Formula	Symmetry	Case	Functional	Remark	Result	experiment
Fe2CoNi	I4/mmm	-	EAM (force field)	-	atomic volume 11 Å³ per atom	-
Cs2InH5	P4/mmm	-	SevenNet-l3i5 (machine-learned potential)	-	modulus of rigidity (Hill average) 9.78 GPa; VRH Young's modulus 24.19 GPa; elastic stiffness coefficient c11 27.09 GPa; elastic stiffness coefficient c12 3.66 GPa; elastic stiffness coefficient c13 9.75 GPa; elastic stiffness coefficient c33 43.61 GPa	-
TiSeS4	P2/m	-	DFT-r2SCAN	-	calculated smallest valence-to-conduction band gap at the same k-point 0.707 eV	-
Cd8S5Se2Te	P3m1	-	PET-OMat-S (machine-learned potential)	-	minimum optical phonon frequency ω_min at the Γ point (imaginary modes negative) 14.05 cm^-1	-
TiMoSe2Te2	P3m1	-	r2SCAN+rVV10	-	a 3.518 Å; c-axis lattice parameter 13.47 Å; volumetric mass density 6.405 g cm⁻³; ⟨dNN⟩ 2.618 Å; minimum distance from Se to its nearest neighbors 2.532 Å; d_max from Se to its first coordination shell 2.567 Å	-
In2O3	Pnma	-	PET-MAD-S 1.6 (machine-learned potential)	-	atomic volume 12 Å³ per atom	In2O3 (R-3c): volume = 12.61 Å³/atom (diffraction)
Mo2RhNi	Pmmn	-	DFT-r2SCAN	-	formation energy per atom -0.1 eV/atom	-
La4Pb2O	I4/mmm	-	DFT-PBEsol	doubtful: the average over energy may be far from the value at the Fermi level itself, and can even change the other way	mean density of states in a window of roughly ±0.2 eV centred on EF 1.186 states/eV per atom	-
Ba3Ag3AlCd2Ge6	F222	-	MS2	-	mean density of states in a window of roughly ±0.4 eV centred on EF 0.272 states/eV per atom	-
In6S7	P21/m	-	MACE-MPA-0 (machine-learned potential)	-	atomic volume 24 Å³ per atom	volume = 22.86 Å³/atom (diffraction)
Na2AuCoO4	Pm	pressure: 6 GPa	DFT-PBEsol	-	maximum site-projected spin moment 1.464 μ_B	-
Gd3Si2P4	C2/c	-	PBE+U	-	formation energy per atom -0.7 eV/atom	-